InAgBr2 in P-3m1, trigonal, +3% biaxial strain in the (0001) plane | B3LYP | calculated energy band gap: 2.6 eV
ordered Ge0.5Si0.5O2 in P2_1, monoclinic, +1.5% biaxial strain in the (001) plane | PW91 | calculated energy band gap: 4.0 eV
KH2PO3Te in Cm, monoclinic, +2.4% uniaxial strain along [010] | SCAN | calculated energy band gap: 3.4 eV
ZnHgCdS3 in P3m1, trigonal, -2% biaxial strain in the (0001) plane | DFT-PBE | calculated energy band gap: 0.4 eV
InSbSe3 in R3m, rhombohedral, +1.5% biaxial strain in the (0001) plane, other dimensions held | HSEsol | calculated energy band gap: 0.8 eV; vs expt.: unstrained InSbSe3 (Pnma): band gap 0.92 eV (optical measurement)
YMoSe3 in P3m1, +1.2% biaxial strain in the (0001) plane | DFT (r2SCAN) | calculated energy band gap: 0.0 eV
CdZn3O4 in P3m1 | DFT-PBE | calculated energy band gap: 0.3 eV; vs expt.: CdZn3O4 (alloy, P63mc): band gap 2.46 eV (film, near-band-edge luminescence)
Ru3Ir in Pmm2, +0.75% biaxial strain in the (010) plane | LDA (VWN) | calculated energy band gap: 0.0 eV
ScSbS3, ultrathin sheet | DFT-PBE | calculated energy band gap: 1.5 eV
ordered In0.5Al0.5Sb in P-4m2, tetragonal | revPBE | calculated energy band gap: 0.4 eV
CrZrHfN3 in P3m1, trigonal, +0.75% uniaxial strain along [1-100] | DFT-PBEsol | calculated energy band gap: 0.0 eV
PtCo2Fe3 in P-3m1, trigonal, on the lattice of Fe3Co2Ni | DFT (LDA) | calculated energy band gap: 0.0 eV
HfAl2CdO6 in P-3m1, trigonal, +3% biaxial strain in the (0001) plane, other dimensions held | HSE06@PBE | calculated energy band gap: 3.3 eV
rhombohedral TiBaO3, -3% biaxial strain in the (0001) plane | GW (G₀W₀@PBE) | calculated energy band gap: 3.5 eV; vs expt.: TiBaO3 (P4mm): band gap 3.3 eV (n-type)
TiGeO4 in Cmmm, orthorhombic, -2% biaxial strain in the (100) plane | GW (G₀W₀@PBEsol) | calculated energy band gap: 3.0 eV
Ni2FeO4 in Fd-3m, cubic, -0.75% biaxial strain in the (001) plane | LDA (VWN) (remark: doubtful) | calculated energy band gap: 0.0 eV
HfTi2GeO8 in Pmm2 | PW91 | calculated energy band gap: 2.0 eV
Cd4SiS6 in Cc, monoclinic | DFT-PBEsol | calculated energy band gap: 1.4 eV; vs expt.: band gap 2.75 eV (monoclinic)
GeAs2STe3, ultrathin sheet | HSE06@PBE (remark: doubtful: the step to a band edge, which was taken from another method's bands, may not hold here) | calculated energy band gap: 0.3 eV
GaIn2As3 in I-4m2, tetragonal | PBE+D3 | calculated energy band gap: 0.0 eV
B2NP in Pmm2, at 1.5 GPa | GW (G₀W₀@PBEsol) | calculated energy band gap: 1.9 eV
ZnO | HSE03 | calculated energy band gap: 2.3 eV; vs expt.: band gap 3.37 eV (wurtzite)
MoTiHfS6, ultrathin sheet | hybrid DFT (HSE06) | calculated energy band gap: 0.0 eV
BiZr3N in Cmcm, orthorhombic | DFT (LDA) | calculated energy band gap: 0.0 eV
Bi3Sr2Cs5 in I4/mmm, tetragonal | hybrid DFT (HSE06) | calculated energy band gap: 0.4 eV
Hf2LaKO6 in Amm2, orthorhombic | PBE0 | calculated energy band gap: 5.9 eV
ZrHfPb2O6 in R3m, rhombohedral | GW (G₀W₀@PBE) | calculated energy band gap: 3.5 eV
mu-Co7Mo6, +1.6% biaxial strain in the (0001) plane | DFT-PBEsol | calculated energy band gap: 0.0 eV
Rb4SnO4 in P-1 | WC | calculated energy band gap: 2.3 eV
Ga2Sb2SeS2Te3, sheet | DFT-PBE | calculated energy band gap: 0.0 eV
ordered Sn0.25Si0.75O2 in Immm, orthorhombic, -1% biaxial strain in the (001) plane | HSE06@PBE | calculated energy band gap: 5.5 eV
K2TeOF4 in Cmcm, orthorhombic, at 3 GPa | PBE+D3 | calculated energy band gap: 4.7 eV